DFT results

cesium sodium iron chloride double perovskite / HSE06 / calculated band gap 3.12 eV [experiment: optical gap = 2.48 eV (at 90 K, by optical absorption, on a single crystal)]
C4LuMn4Sc (F222, No. 22) / HSE06 / calculated band gap 0.00 eV